DFT results

revPBE gives GeSi3 [R3m] a computed direct band gap of 1.078 eV.
HSE06@PBE predicts that ordered Cd₂Sn₀.₅Si₀.₅O₄ [No. 82] has a computed direct band gap of 2.475 eV.
GFN1-xTB (tight binding) predicts that ordered MoS₀.₇₅SeTe₀.₂₅ [No. 8] (remark: doubtful: it relaxed to a cell whose proportions differ from the given one's by over 8%) has a computed direct band gap of 1.126 eV.
PBEsol gives TiHf₂O₆ [No. 71] (pressure: 8 GPa) a computed direct band gap of 1.738 eV.
HSE06@PBE gives ordered Sn₀.₂₅Si₀.₇₅O₂ [No. 10] a computed direct band gap of 4.994 eV.
HSE03 gives AgP₂ [No. 14] a computed direct band gap of 1.187 eV.
HSE06 gives ordered Ge₀.₇₅Si₀.₂₅O₂ [No. 65] a computed direct band gap of 4.269 eV.
HSE06@PBE predicts that ordered Si₀.₅Sn₀.₅ [No. 186] (pressure: 8 GPa) has a computed direct band gap of 1.260 eV.
HSE06@PBE predicts that ordered In₀.₄Ga₀.₄Al₀.₂As [No. 8] (ε_[001] = +1%, uniaxial) has a computed direct band gap of 0.837 eV.
HSE06 gives α-SnS [No. 62] a computed direct band gap of 1.538 eV. In the lab, it shows a smallest direct gap of 1.3 eV (alpha-SnS, orthorhombic Pnma, single crystal, 300 K, spectroscopic ellipsometry).
HSE06@PBE gives a nanosheet of PtHfS₄ a computed direct band gap of 2.100 eV.
HSE06@PBE gives PbSi₄C₇ [No. 174] (ε_[1-100] = +1.5%, uniaxial) a computed direct band gap of 0.679 eV.